DFT results

formula & symmetry & system & theory & mean atomic volume [Å^3/atom] & measured \\
\hline
Rh7Cd & Fm-3m & - & DFT-r2SCAN & 14 & - \\
Cr2TiTe2Se2 & Cm & -1% axial strain in the [100] direction & DFT-PBEsol & 21 & - \\
CF5NS2 & P-1 & - & PET-OMAD-S+D3(BJ) (machine-learned potential) & 16 & volume = 15.72 Å³/atom (diffraction) \\
Ni7Au2 & P-31m & - & DFT-PBEsol & 12 & - \\